DFT results

Within PBEsol, cubic BaF2 in Fm-3m (uniaxially strained by +2.4% along [001]) (remark: without LO-TO splitting) is found to have a highest Γ-point phonon frequency of 249 1/cm. Experiment gives unstrained BaF2 (fluorite, Fm-3m) a highest zone-centre phonon of 240.9 cm⁻¹ (single crystal, 300 K, Raman spectroscopy).
Within LDA, Na3As-type Li3P (-1% isotropic strain within the (11-20) plane) is found to have a theoretical VBM–CBM gap of 0.5 eV.
NaCl-type YS was studied in PBEsol (remark: without LO-TO splitting), where its highest Γ-point phonon frequency equals 299 1/cm.
AlB2-type NbB2 (P = 4 GPa) was studied in PBEsol, where its atomic volume equals 9 Å³ per atom.
L12 ScPt3 (uniaxially strained by +4.5% along [001]) was studied in r2SCAN (remark: without LO-TO splitting), where its highest Γ-point phonon frequency equals 223 1/cm.
Within PBEsol, breithauptite (NiSb) (P = 20 GPa) is found to have a relative volume change of -10.99 %.
PtCu2Al in Fm-3m was studied in EAM (force field), where its atomic volume equals 13 Å³ per atom.
ordered AlSb0.5As0.5 in P-4m2 was studied in LDA, where its energy of mixing ΔE_mix (reference states: AlAs and AlSb, both in space group F-43m) equals 33.61 meV per atom.